Computed values

1. monoclinic GeSi2O6 (space group C2, monoclinic), +2% uniaxial strain along [100]: HSE06@PBE calculated Eg^dir 6.614 eV
2. Y2OSe2, sheet, on the lattice of Bi2OSe2: DFT (PBE) valence band maximum below the vacuum level 4.76 eV
3. rhombohedral In2GaAlO6 (space group R3, rhombohedral): SevenNet-0 (machine-learned potential) lowest zone-center optical phonon frequency (negative if imaginary) 126.7 cm⁻¹
4. A15 Mo3Si (space group Pm-3n): DFT (PBEsol) volume per atom 14.4 Å^3/atom [experiment: volume 14.64 Å³/atom (diffraction)]
5. hexagonal Ag4SrCS (space group P-6m2, hexagonal), on the lattice of Na4SrCS: LAK electronic density of states near the Fermi level (within about 0.2 eV) 0.178 states/eV per atom
6. ZrSe2 (space group P-3m1): PBE+D3(BJ) GH 26.57 GPa, Hill Young's modulus EH 63.75 GPa, elastic stiffness constant C11 110.7 GPa, elastic stiffness constant C12 22.03 GPa, elastic stiffness constant C13 8.61 GPa, elastic stiffness constant C33 48.26 GPa
7. Mg3Zn2O5 (space group I4/mmm): MACE-MPA-0 (machine-learned potential) formation energy -2.27 eV/atom
8. VOBr (vanadium(III) oxide bromide), atomically thin sheet, +2% biaxial strain in its plane: HSE06 hybrid DFT magnetization M 0.67 μB/atom